r2SCAN+rVV10 gives Mo3SnSiN5 (No. 10) a ΔEf of -0.70 eV atom⁻¹.
DFT-HSE06 gives Cu2Eu3Se4 (No. 166) a ΔEf of -1.57 eV atom⁻¹.
DFT-r2SCAN gives Pd2Te (No. 62) a ΔEf of -0.31 eV atom⁻¹.
r2SCAN+rVV10 predicts that WTl2O6 (No. 60) has a ΔEf of -1.49 eV atom⁻¹.
r2SCAN+rVV10 gives Bi4SnCr2 (No. 11) a ΔEf of 0.07 eV atom⁻¹.
r2SCAN+rVV10 gives Bi3LaO6 (No. 8) (non-spin-polarized) a ΔEf of -1.96 eV atom⁻¹.
DFT-r2SCAN predicts that InZnGeN3 (No. 4) has a ΔEf of -0.22 eV atom⁻¹.
In experiments on AlFeCo2 (alloy, Pm-3m), the formation enthalpy is -90 kJ/mol (298 K, high-temperature direct synthesis calorimetry). DFT-r2SCAN gives L21 AlFeCo2 a ΔEf of -0.40 eV atom⁻¹.